Simulation summary

- ordered Mg0.5Cd0.5Se in P3m1: PET-MAD-S 1.6 (machine-learned potential) volume 27.5 Å³ per atom
- A7 antimony: SevenNet-0 (machine-learned potential) volume 32.1 Å³ per atom; vs measured: volume = 30.20 Å³/atom (diffraction)